1. hexagonal Fe$_{12}$Lu$_2$P$_7$ (P-6, #174): PBE ΔE$_f$ -0.74 eV per atom
2. rhombohedral TiSi$_3$O$_8$ (R3m, #160), R3m site ordering, fraction of unlike pairs = 50%: PBE volume 19.3 A^3/atom
3. Ga3AlSb4 (P3m1), +2.25% shear strain between [1-100] and [11-20]: PBE+D3(BJ) (remark: doubtful: the gap is so narrow that the bands may be crossed or inverted) calculated energy gap 0.05 eV
4. HfVO4 (Cmmm), -3% biaxial strain in the (001) plane: AM05 near-Fermi-level density of states (DOS, window half-width ≈ 0.2 eV) 0.508 states/eV per atom, spin polarization near E$_F$ 99.99 %, largest local spin magnetic moment μ$_{spin}$ 0.981 Bohr magnetons
5. orthorhombic Al$_2$GaInP$_4$ (Amm2, #38): PBEsol ΔE$_f$ -0.42 eV per atom
6. LiCoO2 (P63mc): PBE ΔE$_f$ -1.48 eV per atom [measured: LiCoO2 (R-3m): formation enthalpy = -679.6 kJ/mol (powder, 300 K)]
7. hexagonal In$_7$Li (P-6m2, #187): r2SCAN (remark: doubtful: it includes the strain energy of another functional's geometry) ΔE$_f$ -0.04 eV per atom
8. rhombohedral Fe$_3$TeO$_6$ (R3, #146): PBE net magnetic moment μ 0.42 μB per atom
9. cubic BiCuK$_2$Br$_6$ (Fm-3m, #225): GLLB-SC direction-averaged hole mass m$_h$ (harmonic mean) 0.472 m0
10. orthorhombic perovskite AlScO$_3$, +1.2% (001) biaxial strain: PBE volume 9.7 A^3/atom [measured: unstrained AlScO3 (Pnma): volume = 9.30 Å³/atom (293 K, diffraction)]
11. orthorhombic H$_2$O (Cmc2$_1$, #36): r2SCAN+D3(BJ) crystal density 1.053 g/cm³, average nearest-neighbour interatomic distance 0.996 Å, a-axis length 4.311 Å, b 7.543 Å, c-axis length 6.987 Å, min. NN distance for H 0.996 Å [measured: density = 0.92 g/cm³ (ice XI (orthorhombic)), a = 4.502, b = 7.798, c = 7.328 Å (diffraction, on the paper's own axes)]
12. ZrO2 (P42/nmc), +3% biaxial strain in the (001) plane: GW (G0W0 from PBEsol) calculated minimum vertical band gap 5.055 eV [measured: ZrO2 (tetragonal, P42/nmc): smallest direct gap = 5.87 eV (film, nanostructure, 5 nm layers in Al2O3 nanolaminate, Al2O3 absorption subtracted, optical transmission and reflection)]
13. trigonal GeSSe (P3m1, #156): rev-vdW-DF2 volume 21.7 A^3/atom
14. monoclinic NbTa$_3$O$_{10}$ (Pm, #6): PBEsol volume 13.8 A^3/atom
15. trigonal Ge$_2$SbAlTe$_5$ (P3m1, #156): LDA lowest zone-centre optic mode frequency (negative when imaginary) 12.49 cm^-1
16. orthorhombic ZrMg$_2$SiO$_6$ (Pmm2, #25): MACE-MPA-0+D3(BJ) (machine-learned potential) (remark: without LO-TO splitting) highest optical phonon frequency at Γ 883 cm^-1
17. orthorhombic AlIn$_3$P$_2$N$_2$ (Imm2, #44): LDA calculated energy gap 0.00 eV
18. monoclinic Ni$_2$Pd$_2$GeSi$_3$ (Pm, #6): MACE-MPA-0 (machine-learned potential) (remark: without LO-TO splitting) highest optical phonon frequency at Γ 342 cm^-1
19. orthorhombic GaB$_3$N$_2$As$_2$ (Pmm2, #25), 4 GPa: HSE06 calculated minimum vertical band gap 1.456 eV
20. monoclinic Ge$_2$STe (Pm, #6): PBEsol a-axis length 4.175 Å, b 3.963 Å, c-axis length 5.819 Å, crystal density 5.270 g/cm³, average nearest-neighbour interatomic distance 2.559 Å, conventional unit cell angle β 93.67 deg
21. trigonal Co$_2$IrSi$_6$ (P-3m1, #164): PBEsol ΔE$_f$ -0.56 eV per atom
22. trigonal CuInCo (P3m1, #156): optB88-vdW near-Fermi-level density of states (DOS, window half-width ≈ 0.4 eV) 1.040 states/eV per atom, largest local spin magnetic moment μ$_{spin}$ 1.399 Bohr magnetons
23. trigonal Cd$_2$STe (P3m1, #156): SevenNet-0 (machine-learned potential) ΔE$_f$ -0.53 eV per atom
24. tetragonal Ni$_3$Mn (P4/mmm, #123), uniaxial [001] strain of +1.6%: r2SCAN calculated energy gap 0.00 eV [measured: unstrained Ni3Mn (ordered fcc, Pm-3m): band gap = 0 eV (metallic, no gap)]